{"compound": "BiSbSe2Te", "space_group": "P2/m, monoclinic", "method": "PET-OMat-S+D3(BJ) (machine-learned potential)", "Voigt–Reuss–Hill shear modulus [GPa]": 18.25, "VRH-averaged elastic modulus E [GPa]": 46.91, "Poisson's ratio νH in the Hill approximation": 0.285}
{"compound": "InGa3As2Sb2", "space_group": "Cm, monoclinic", "method": "SevenNet-0 (machine-learned potential)", "Voigt–Reuss–Hill shear modulus [GPa]": 17.38, "VRH-averaged elastic modulus E [GPa]": 45.98, "Poisson's ratio νH in the Hill approximation": 0.323, "calculated Vickers hardness (empirical relation) [GPa]": 2.624, "longitudinal wave velocity of the polycrystalline aggregate [km s⁻¹]": 3.553, "transverse elastic wave velocity in the polycrystal [km s⁻¹]": 1.816}
{"compound": "ordered AlSb0.25As0.75", "space_group": "P-43m, cubic", "method": "r2SCAN", "Voigt–Reuss–Hill shear modulus [GPa]": 41.21, "VRH-averaged elastic modulus E [GPa]": 103.3, "elastic constant C11 [GPa]": 107.9, "elastic constant C12 [GPa]": 51.02, "elastic constant C44 [GPa]": 52.86, "Poisson's ratio νH in the Hill approximation": 0.254}
{"compound": "YLu3Ni4Sb4", "space_group": "P-43m", "method": "PET-OMat-S (machine-learned potential)", "Voigt–Reuss–Hill shear modulus [GPa]": 63.90, "VRH-averaged elastic modulus E [GPa]": 155.5, "highest Γ-point phonon frequency of the simulation cell [cm^-1]": 209.4, "energy of mixing ΔE_mix (reference states: LuNiSb and YNiSb, both in space group F-43m) [meV per atom]": 1.413, "Poisson's ratio νH in the Hill approximation": 0.216, "longitudinal wave velocity of the polycrystalline aggregate [km s⁻¹]": 4.442}
{"compound": "ordered InAs0.5P0.5", "space_group": "P-4m2, tetragonal", "method": "optB88-vdW", "remark": "doubtful", "Voigt–Reuss–Hill shear modulus [GPa]": 21.27, "VRH-averaged elastic modulus E [GPa]": 56.29, "Poisson's ratio νH in the Hill approximation": 0.323, "longitudinal wave velocity of the polycrystalline aggregate [km s⁻¹]": 4.071, "transverse elastic wave velocity in the polycrystal [km s⁻¹]": 2.080, "θD from the mean sound velocity [K]": 227.6}
{"compound": "HfTiNO", "space_group": "R3m, rhombohedral", "method": "MACE-MPA-0 (machine-learned potential)", "Voigt–Reuss–Hill shear modulus [GPa]": 77.40, "VRH-averaged elastic modulus E [GPa]": 206.1, "elastic constant C11 [GPa]": 304.0, "elastic constant C12 [GPa]": 147.5, "elastic constant C13 [GPa]": 159.9, "elastic constant C33 [GPa]": 291.9}
{"compound": "Ti3NbN4", "space_group": "I4/mmm, tetragonal", "method": "PET-OMat-S (machine-learned potential)", "Voigt–Reuss–Hill shear modulus [GPa]": 147.9, "VRH-averaged elastic modulus E [GPa]": 376.4, "elastic constant C11 [GPa]": 543.6, "elastic constant C12 [GPa]": 142.7, "elastic constant C13 [GPa]": 140.2, "elastic constant C33 [GPa]": 550.6}
{"compound": "Ti2TaMo3", "space_group": "Cmmm, orthorhombic", "method": "PET-OMAD-S (machine-learned potential)", "Voigt–Reuss–Hill shear modulus [GPa]": 47.56, "VRH-averaged elastic modulus E [GPa]": 131.4}
{"compound": "CoPdNi", "space_group": "P3m1, trigonal", "method": "MACE-MPA-0 (machine-learned potential)", "Voigt–Reuss–Hill shear modulus [GPa]": 87.51, "VRH-averaged elastic modulus E [GPa]": 227.3, "elastic constant C11 [GPa]": 319.7, "elastic constant C12 [GPa]": 139.2, "elastic constant C13 [GPa]": 105.9, "elastic constant C33 [GPa]": 351.6}
{"compound": "B1 InN", "method": "r2SCAN", "Voigt–Reuss–Hill shear modulus [GPa]": 108.9, "VRH-averaged elastic modulus E [GPa]": 273.2, "elastic constant C11 [GPa]": 291.4, "elastic constant C12 [GPa]": 132.5, "elastic constant C44 [GPa]": 134.4, "Poisson's ratio νH in the Hill approximation": 0.255}
{"compound": "Li2IrReO6", "space_group": "R-3, rhombohedral", "method": "MACE-MPA-0 (machine-learned potential)", "Voigt–Reuss–Hill shear modulus [GPa]": 73.56, "VRH-averaged elastic modulus E [GPa]": 190.1, "elastic constant C11 [GPa]": 255.1, "elastic constant C12 [GPa]": 91.84, "elastic constant C13 [GPa]": 118.7, "elastic constant C33 [GPa]": 205.6}
{"compound": "Co4NiCu", "space_group": "Cm, monoclinic", "method": "MACE-MPA-0 (machine-learned potential)", "Voigt–Reuss–Hill shear modulus [GPa]": 85.62, "VRH-averaged elastic modulus E [GPa]": 221.8, "highest Γ-point phonon frequency of the simulation cell [cm^-1]": 265.9, "energy of mixing ΔE_mix (reference states: Co5Cu and Ni5Cu, both in space group Cm) [meV per atom]": -12.09, "Poisson's ratio νH in the Hill approximation": 0.295, "longitudinal wave velocity of the polycrystalline aggregate [km s⁻¹]": 5.747}
{"compound": "Ag2SbPS6", "space_group": "Cm, monoclinic", "method": "PET-MAD-S 1.6 (machine-learned potential)", "Voigt–Reuss–Hill shear modulus [GPa]": 7.79, "VRH-averaged elastic modulus E [GPa]": 20.11, "highest Γ-point phonon frequency of the simulation cell [cm^-1]": 591.1, "Poisson's ratio νH in the Hill approximation": 0.290, "longitudinal wave velocity of the polycrystalline aggregate [km s⁻¹]": 2.588, "transverse elastic wave velocity in the polycrystal [km s⁻¹]": 1.407}
{"compound": "In2AlGaS2Se2", "space_group": "Pm", "method": "MACE-MPA-0+D3(BJ) (machine-learned potential)", "Voigt–Reuss–Hill shear modulus [GPa]": 18.97, "VRH-averaged elastic modulus E [GPa]": 47.15, "highest Γ-point phonon frequency of the simulation cell [cm^-1]": 366.8, "energy of mixing ΔE_mix (reference states: InGaSSe and InAlSSe, both in space group Pm) [meV per atom]": -16.99, "Poisson's ratio νH in the Hill approximation": 0.243}
{"compound": "In2TaVO8", "space_group": "Amm2, orthorhombic", "method": "PET-MAD-S 1.6 (machine-learned potential)", "Voigt–Reuss–Hill shear modulus [GPa]": 41.08, "VRH-averaged elastic modulus E [GPa]": 105.5, "highest Γ-point phonon frequency of the simulation cell [cm^-1]": 933.0, "energy of mixing ΔE_mix (reference states: InVO4 and InTaO4, both in space group Cmcm) [meV per atom]": 9.391, "Poisson's ratio νH in the Hill approximation": 0.284, "longitudinal wave velocity of the polycrystalline aggregate [km s⁻¹]": 4.867}
{"compound": "FeCoNi", "space_group": "I4mm", "method": "SevenNet-0 (machine-learned potential)", "remark": "doubtful: it relaxed to a cell whose proportions differ from the given one's by over 8%", "Voigt–Reuss–Hill shear modulus [GPa]": 43.09, "VRH-averaged elastic modulus E [GPa]": 103.2, "elastic constant C11 [GPa]": 116.7, "elastic constant C12 [GPa]": -4.56, "elastic constant C13 [GPa]": 50.80, "elastic constant C33 [GPa]": 97.35, "experiment": "FeCoNi (alloy, Fm-3m): shear modulus 65 GPa (isotropic average from single-crystal sound velocities); FeCoNi (fcc, Fm-3m): Young's modulus 162.3 GPa (tensile test)"}
{"compound": "Hf3Fe3Pb2Ge", "space_group": "P-6, hexagonal", "method": "SevenNet-0 (machine-learned potential)", "Voigt–Reuss–Hill shear modulus [GPa]": 12.60, "VRH-averaged elastic modulus E [GPa]": 36.31, "highest Γ-point phonon frequency of the simulation cell [cm^-1]": 273.2, "Poisson's ratio νH in the Hill approximation": 0.441}
{"compound": "La3LuN4", "space_group": "Pm-3m, cubic", "method": "PET-OMat-S+D3(BJ) (machine-learned potential)", "Voigt–Reuss–Hill shear modulus [GPa]": 79.38, "VRH-averaged elastic modulus E [GPa]": 199.1, "highest Γ-point phonon frequency of the simulation cell [cm^-1]": 304.2, "Poisson's ratio νH in the Hill approximation": 0.254, "longitudinal wave velocity of the polycrystalline aggregate [km s⁻¹]": 5.530, "transverse elastic wave velocity in the polycrystal [km s⁻¹]": 3.176}
{"compound": "Si2SnGe", "space_group": "P4/mmm", "method": "PET-OMAD-S (machine-learned potential)", "Voigt–Reuss–Hill shear modulus [GPa]": 31.92, "VRH-averaged elastic modulus E [GPa]": 84.43, "energy of mixing ΔE_mix (reference states: SiSn and SiGe, both in space group Fm-3m) [meV per atom]": 54.71, "Poisson's ratio νH in the Hill approximation": 0.323, "longitudinal wave velocity of the polycrystalline aggregate [km s⁻¹]": 4.826, "transverse elastic wave velocity in the polycrystal [km s⁻¹]": 2.470}
{"compound": "FePdSn3Pb", "space_group": "C2, monoclinic", "method": "SevenNet-0 (machine-learned potential)", "Voigt–Reuss–Hill shear modulus [GPa]": 13.49, "VRH-averaged elastic modulus E [GPa]": 37.97, "highest Γ-point phonon frequency of the simulation cell [cm^-1]": 152.0, "energy of mixing ΔE_mix (reference states: FePdPb4 and FePdSn4, both in space group I422) [meV per atom]": 8.519}
{"compound": "MgSiO3", "space_group": "R3c, rhombohedral", "method": "MACE-MPA-0 (machine-learned potential)", "Voigt–Reuss–Hill shear modulus [GPa]": 133.8, "VRH-averaged elastic modulus E [GPa]": 332.7, "elastic constant C11 [GPa]": 447.0, "elastic constant C12 [GPa]": 151.6, "elastic constant C13 [GPa]": 99.78, "elastic constant C33 [GPa]": 367.6, "experiment": "MgSiO3 (bridgmanite, Pnma): shear modulus 184.2 GPa; MgSiO3 (phase not stated): Young's modulus 90 GPa (ceramic)"}
{"compound": "3C-SiC", "space_group": "F-43m, cubic", "method": "MACE-MPA-0 (machine-learned potential)", "Voigt–Reuss–Hill shear modulus [GPa]": 159.0, "VRH-averaged elastic modulus E [GPa]": 383.5, "mixing enthalpy (reference states: Si and C, both in space group Fd-3m) [meV per atom]": -277.9, "Poisson's ratio νH in the Hill approximation": 0.206, "longitudinal wave velocity of the polycrystalline aggregate [km s⁻¹]": 11.66, "transverse elastic wave velocity in the polycrystal [km s⁻¹]": 7.099, "experiment": "shear modulus 168 GPa (β, ZnS type), Young's modulus 450 GPa (polycrystal, CVD, average of commercial grades), Poisson's ratio 0.21 (CVD, 99.9995% pure), longitudinal speed of sound 11.2 km/s (cubic); SiC (phase not stated): transverse speed of sound 7.3 km/s"}
{"compound": "chalcopyrite LiInTe2", "method": "CHGNet 0.3.0 (machine-learned potential)", "Voigt–Reuss–Hill shear modulus [GPa]": 1.81, "VRH-averaged elastic modulus E [GPa]": 5.32, "elastic constant C11 [GPa]": 32.69, "elastic constant C12 [GPa]": 30.63, "elastic constant C13 [GPa]": 31.31, "elastic constant C33 [GPa]": 35.05}
{"compound": "Y2LuScTa4O16", "space_group": "C2", "method": "MACE-MPA-0 (machine-learned potential)", "Voigt–Reuss–Hill shear modulus [GPa]": 64.06, "VRH-averaged elastic modulus E [GPa]": 169.2, "highest Γ-point phonon frequency of the simulation cell [cm^-1]": 796.1, "energy of mixing ΔE_mix (reference states: YScTa2O8 and YLuTa2O8, both in space group C2) [meV per atom]": 1.308, "Poisson's ratio νH in the Hill approximation": 0.321, "longitudinal wave velocity of the polycrystalline aggregate [km s⁻¹]": 5.563}
{"compound": "ordered Zn0.5Cd0.5S", "space_group": "P-4m2, tetragonal", "method": "LDA", "Voigt–Reuss–Hill shear modulus [GPa]": 25.58, "VRH-averaged elastic modulus E [GPa]": 69.04, "Poisson's ratio νH in the Hill approximation": 0.349, "longitudinal wave velocity of the polycrystalline aggregate [km s⁻¹]": 4.832, "transverse elastic wave velocity in the polycrystal [km s⁻¹]": 2.324, "θD from the mean sound velocity [K]": 281.1}
{"compound": "Hf3C2N", "space_group": "I4/mmm, tetragonal", "method": "MACE-MPA-0 (machine-learned potential)", "Voigt–Reuss–Hill shear modulus [GPa]": 203.9, "VRH-averaged elastic modulus E [GPa]": 497.4, "elastic constant C11 [GPa]": 565.5, "elastic constant C12 [GPa]": 174.9, "elastic constant C13 [GPa]": 148.8, "elastic constant C33 [GPa]": 588.5}
{"compound": "BiRuO3", "space_group": "R3c", "method": "SevenNet-l3i5 (machine-learned potential)", "Voigt–Reuss–Hill shear modulus [GPa]": 39.64, "VRH-averaged elastic modulus E [GPa]": 108.6, "elastic constant C11 [GPa]": 235.4, "elastic constant C12 [GPa]": 165.5, "elastic constant C13 [GPa]": 113.0, "elastic constant C33 [GPa]": 124.9}
{"compound": "GaSb-I", "method": "PBE", "remark": "doubtful: the k-mesh, or the interpolation on it, may be too coarse", "Voigt–Reuss–Hill shear modulus [GPa]": 21.50, "VRH-averaged elastic modulus E [GPa]": 55.71, "elastic constant C11 [GPa]": 71.12, "elastic constant C12 [GPa]": 32.64, "elastic constant C44 [GPa]": 23.15, "Poisson's ratio νH in the Hill approximation": 0.296, "experiment": "shear modulus 34 GPa (polycrystal, 298 K), Young's modulus 88 GPa (zincblende, isotropic polycrystal average), C11 88.34 GPa (single crystal, 300 K), C12 40.26 GPa (zincblende, 298 K), C44 43.16 GPa (298 K, ultrasonic wave velocities), Poisson's ratio 0.3 (sphalerite)"}
{"compound": "HfZrV2H8", "space_group": "R-3m, rhombohedral", "method": "PET-OMat-S (machine-learned potential)", "Voigt–Reuss–Hill shear modulus [GPa]": 28.83, "VRH-averaged elastic modulus E [GPa]": 81.00, "elastic constant C11 [GPa]": 187.6, "elastic constant C12 [GPa]": 117.2, "elastic constant C13 [GPa]": 120.0, "elastic constant C33 [GPa]": 188.9}
{"compound": "1T-HfSe2", "method": "PBE+D3(BJ)", "Voigt–Reuss–Hill shear modulus [GPa]": 26.90, "VRH-averaged elastic modulus E [GPa]": 64.71, "elastic constant C11 [GPa]": 119.2, "elastic constant C12 [GPa]": 23.01, "elastic constant C13 [GPa]": 8.66, "elastic constant C33 [GPa]": 45.99}
{"compound": "ordered In2Te1.5S1.5", "space_group": "P1, triclinic", "method": "PBEsol", "Voigt–Reuss–Hill shear modulus [GPa]": 12.70, "VRH-averaged elastic modulus E [GPa]": 31.88, "highest Γ-point phonon frequency of the simulation cell [cm^-1]": 326.9, "energy of mixing ΔE_mix (reference states: In2S3 and In2Te3, both in space group Imm2) [meV per atom]": 17.87, "Poisson's ratio νH in the Hill approximation": 0.255, "longitudinal wave velocity of the polycrystalline aggregate [km s⁻¹]": 2.756}
{"compound": "Ru2Sb2TeS", "space_group": "P21, monoclinic", "method": "PBE", "Voigt–Reuss–Hill shear modulus [GPa]": 75.03, "VRH-averaged elastic modulus E [GPa]": 185.5, "Poisson's ratio νH in the Hill approximation": 0.236, "longitudinal wave velocity of the polycrystalline aggregate [km s⁻¹]": 5.192, "transverse elastic wave velocity in the polycrystal [km s⁻¹]": 3.051}